DFT results

At the AM05 level, the potassium antimonide KSb (space group P2_1/c, monoclinic) shows an E_form of -0.4 eV per atom. Measurements on it find a formation enthalpy of -83 kJ/mol, or -0.43 eV/atom (298 K, thermochemical tables).
At the LAK level, nickelphosphide (Ni3P) shows an E_form of -0.3 eV per atom. Experimentally, it has a formation enthalpy of -220 kJ/mol.
At the HSEsol level, tetragonal zircon BiVO4 (space group I41/amd) shows a stiffness matrix element C33 of 314 GPa, a stiffness matrix element C44 of 40.0 GPa and a stiffness matrix element C66 of 10.5 GPa.
At the r²SCAN level, wolframite InTaO4 shows a unit-cell edge length a of 4.838 Å, a length of lattice vector b of 5.801 Å, a cell length c of 5.170 Å and a β of 91.33 deg. Experiment gives it a = 4.829, b = 5.779, c = 5.159 Å (powder XRD, on the paper's own axes).